With r2SCAN, we obtain for Y2Ni2Hg (Cmmm) a shear modulus of elasticity of 33 GPa and a Young's modulus E of 89 GPa.

Calculations on EuIrCu (Imma) with the free ion's multiplets yield an effective magnetic moment of the free f ion at room temperature of 3.1 μ_B.

Calculations on Ca3Zn6Ga2N8 (P3m1) with r2SCAN yield a computed energy band gap of 0.3 eV.

Calculations on half-Heusler TaRhSn with r2SCAN yield an incompressibility of 181 GPa, a shear modulus of elasticity of 76 GPa and a Young's modulus E of 201 GPa.

Calculations on rubidium indium selenide (RbInSe2) (I-42d) with r2SCAN+rVV10 yield a computed direct band gap of 1.75 eV.

Calculations on LaYbAs (I4/mmm) with r2SCAN+rVV10 yield an atomic volume of 27 Å³ per atom.

Calculations on V4NiB4H (Imm2) with r2SCAN yield a total magnetic moment per atom of 0.0 Bohr magnetons per atom.

With PBE, we obtain for Cs4Ba2As2Te (I4/mmm) a total magnetic moment per atom of 0.0 Bohr magnetons per atom.

Calculations on K2SrY2Se5 (P2/m) with r2SCAN+rVV10 yield a total magnetic moment per atom of 0.0 Bohr magnetons per atom.

With r2SCAN, we obtain for TlAg4CuSe3 (Aem2) a formation energy per atom of -0.2 eV per atom.

Calculations on Ba3CrO5 (I4/mcm) with r2SCAN+U yield a total magnetic moment per atom of 0.0 Bohr magnetons per atom.

Calculations on barium zinc oxide (BaZnO2) (Pnma) with r2SCAN yield a mass density of 6.15 g/cm3 and an atomization energy per atom of 4.50 eV per atom.

Calculations on TiTaAlC (P63mc) with PBE yield a total magnetic moment per atom of 0.0 Bohr magnetons per atom.

Calculations on ZrSi2 (Cmcm) with r2SCAN yield a shear modulus of elasticity of 101 GPa and a Young's modulus E of 240 GPa. Measurements on it find a Young's modulus of 259.97 GPa.

Calculations on Li6NpO6 (R-3m) with r2SCAN yield a mass density of 4.24 g/cm3, an energy relative to the most stable decomposition products of -17 meV/atom and an atomization energy per atom of 4.87 eV per atom.

With r2SCAN, we obtain for ThAuAs2 (I4/mmm) a mass density of 11.10 g/cm3, an energy relative to the most stable decomposition products of 65 meV/atom, an atomization energy per atom of 4.64 eV per atom and a N(EF) of 0.23 per eV per atom.

Calculations on NbVBr6 (R-3) with r2SCAN+U yield a formation energy per atom of -1.0 eV per atom.

With r2SCAN, we obtain for calcium acetylide (CaC2) (Immm) a mass density of 2.17 g/cm3 and an atomization energy per atom of 5.91 eV per atom. Measurements on CaC2 (tetragonal, I4/mmm) find a density of 2.22 g/cm³ (298 K).

Calculations on NaMgCoH4 (I4mm) (treated as non-magnetic) with r2SCAN yield an atomic volume of 9 Å³ per atom.

With r2SCAN, we obtain for GeP2H2 (Fdd2) an atomic volume of 17 Å³ per atom.

Calculations on ZnFeO3 (R3) (double counting: following, kelvin: 600) with PBEsol+DMFT at 600 K, paramagnetic yield an energy gap from paramagnetic DMFT of 0.9 eV, a largest long-lived local moment along one axis in paramagnetic DMFT of 4.5 μ_B and a largest equal-time local moment ⟨m_z²⟩^(1/2) from dynamical mean-field theory (DMFT) of 4.53 μ_B.

Calculations on copper(I) ferrite (CuFeO2) (I-42d) with r2SCAN yield a total magnetic moment per atom of 0.0 Bohr magnetons per atom. When CuFeO2 (delafossite, rhombohedral, R-3m) is measured, the saturation moment per atom is 1.25 μB (powder, in a saturating field, 8 K, pulsed-field magnetization).

With r2SCAN, we obtain for LiScTiO4 (Pmc21) a formation energy per atom of -3.3 eV per atom.

With r2SCANh, we obtain for lithium aluminum disulfide (LiAlS2) (P41212) a total magnetic moment per atom of 0.0 Bohr magnetons per atom.